First-principles data

When BaCaIrAgN (space group Imma) (-1% isotropic strain within the (001) plane) is calculated with HSE06, the volume is 22 Å³ per atom.
When CdCu₂SiSe₄ (space group I-42m) is calculated with LDA, the volume is 21 Å³ per atom.
When VSb₂ (space group I4/mcm) (-1% isotropic strain within the (110) plane) is calculated with HISS, the volume is 19 Å³ per atom. Experimentally, unstrained VSb2 (I4/mcm) has a volume of 20.18 Å³/atom (293 K, diffraction).
We ran PBEsol on In₇PAs₆ (space group R3m) and found that its volume is 28 Å³ per atom.
When BaCa₃Si₈ (space group R32) is calculated with HISS, the volume is 22 Å³ per atom.
When SiSe₂ (space group I-42d) (+2.4% isotropic strain within the (001) plane) is calculated with WC, the volume is 26 Å³ per atom. In the lab, unstrained SiSe2 (Ibam) shows a volume of 28.25 Å³/atom (diffraction).
We ran r2SCAN+D3(BJ) on ScSb₃Se₆ (space group R3m) and found that its volume is 26 Å³ per atom.
When Zn₂GeO₄ (space group Pbam) is calculated with PBEsol, the volume is 10 Å³ per atom. In experiments on Zn2GeO4 (R-3), the volume is 13.41 Å³/atom (diffraction).
We ran r²SCAN on SrCaMn₄P₄ (space group Cmmm) (remark: doubtful: it relaxed to a cell whose proportions differ from the given one's by over 8%) and found that its volume is 17 Å³ per atom.
We ran optB88-vdW on Sr2PdGa3 (space group Pmm2) (remark: doubtful: it relaxed to a cell whose proportions differ from the given one's by over 8%) and found that its volume is 25 Å³ per atom.
We ran PET-MAD-S 1.6+D3(BJ) (machine-learned potential) on Ba₄Se₃Te (space group I4/mmm) and found that its volume is 38 Å³ per atom.
When Hf₃WN₄ (space group Cmmm) is calculated with HSE06, the volume is 11 Å³ per atom.
When TiCu (space group Pmma) is calculated with HSE06 (remark: doubtful), the volume is 15 Å³ per atom. In the lab, TiCu (P4/mmm) shows a volume of 14.08 Å³/atom (diffraction).
We ran rVV10 on Li₂Ga₂S₃Se (space group R3m) and found that its volume is 21 Å³ per atom.
We ran r²SCAN on Pd₂Cu₃ (space group C2/m) and found that its volume is 13 Å³ per atom.
When Ni2CuAl3 (space group P-3m1) is calculated with MACE-MPA-0 (machine-learned potential), the volume is 12 Å³ per atom.